| Compound | Symmetry | Case | measured | Functional | Remark | Result |
|---|---|---|---|---|---|---|
| PtCo4Al7 | Pmmm | - | - | PBE | - | density 5.692 g/cm3; nearest-neighbor distance averaged over all atoms 2.431 Å; length of lattice vector a 4.186 Å; b-axis length 5.328 Å; lattice constant c 8.106 Å; avg. NN distance at the Pt site (10 neighbors) 2.687 Å |
| Al2O3 | R3m | (0001) in-plane biaxial strain of -0.75% | unstrained Al2O3 (corundum, R-3c): highest zone-centre phonon = 751 cm⁻¹ (ceramic, Raman backscattering) | r2SCAN | without LO-TO splitting | top zone-centre optical mode 894 cm⁻¹ |
| Sn3PO4F3 | R3 | uniaxial strain ∥ [1-100]: -0.8% | unstrained Sn3PO4F3 (R3): band gap = 4.31 eV (powder, 295 K, diffuse reflectance) | PBE | - | calculated electronic band gap 3.84 eV |
| Cd4HgS5 | P6_3mc | - | - | Stillinger-Weber (force field) | without LO-TO splitting | top zone-centre optical mode 380 cm⁻¹ |
| FeVO4-II | - | - | - | WC | - | magnetic moment 0.79 Bohr magnetons per atom |
| NbWSe2Te2 | P3m1 | - | - | rev-vdW-DF2 | - | cell volume per atom 23.7 Å^3/atom |
| Li2GeS3 | Cc | +1.12% shear strain between [001] and [010] | - | HSE06@PBE | - | calculated min. direct gap 3.420 eV |
| Cs2BiPb3 | R-3m | - | - | r2SCAN | - | cell volume per atom 38.9 Å^3/atom |
| wurtzite InSb | - | (0001) in-plane biaxial strain of -2% | unstrained InSb (zincblende, F-43m): highest zone-centre phonon = 179.6 cm⁻¹ (300 K, polarized micro-Raman) | r2SCAN | without LO-TO splitting | top zone-centre optical mode 184 cm⁻¹ |
| NbMoCN | R3m | (0001) in-plane biaxial strain of -3% | - | PET-OMat-S (machine-learned potential) | - | cell volume per atom 10.5 Å^3/atom |
| Cd2Hg3S3Se2 | R3m | - | - | MACE-MPA-0 (machine-learned potential) | - | cell volume per atom 28.3 Å^3/atom |
| Ga5PAs4 | I-4 | (001) in-plane biaxial strain of -1.5% | unstrained Ga5PAs4 (alloy, F-43m): band gap = 1.62 eV (300 K) | mBJ | - | calculated min. direct gap 1.567 eV |
| Hf5AlSiC3 | R3m | (0001)-plane biaxial strain: +2%, cell clamped out of plane | - | PBEsol | doubtful | strain-induced change in total energy 14.27 meV atom⁻¹ |
| Ru5Rh | P-3m1 | - | - | PBE | - | electronic DOS in a window of about ±0.4 eV centered on the Fermi energy 0.941 states/eV per atom |
| Co2PdNi2 | R-3m | - | - | PBEsol | - | magnetic moment 1.01 Bohr magnetons per atom |
| Mg3CdZn4O8 | Pm | - | - | PW91 | - | hole conductivity effective mass (directional harmonic mean) 0.773 m_e |
| Ni2PAs | Amm2 | Amm2 order with 50% unlike pairs | - | MACE-MPA-0 (machine-learned potential) | - | cell volume per atom 13.6 Å^3/atom |
| trigonal Te | - | uniaxial strain ∥ [1-100]: -1.5% | unstrained Te (P3221): highest zone-centre phonon = 141 cm⁻¹ (Raman at room temperature) | PBEsol+D4 | without LO-TO splitting | top zone-centre optical mode 126 cm⁻¹ |
| Zr2PtSe6 | - | two-dimensional crystal, same cell size and shape as HfZr2Se6 | - | LDA | - | calculated electronic band gap 0.72 eV |
| Al5B2As7 | R3m | - | - | PBEsol | - | hole conductivity effective mass (directional harmonic mean) 0.179 m_e |
| Si5C4Sn | R3m | external pressure of 1.5 GPa | - | LDA | - | electronic DOS in a window of about ±0.2 eV centered on the Fermi energy 0.214 states/eV per atom |
| HfSiO4 | Cmmm | - | - | PBE | - | lowest zone-center optical phonon frequency (negative if imaginary) 140.1 cm⁻¹ |
| rutile VO2 | - | - | - | PBEsol | - | electronic DOS in a window of about ±0.2 eV centered on the Fermi energy 0.503 states/eV per atom; spin polarization near the Fermi level 83.02 % |
| Mo2N | R-3m | - | Mo2N (phase not stated): band gap = 0 eV (a metal, no gap) | revPBE | - | calculated electronic band gap 0.00 eV |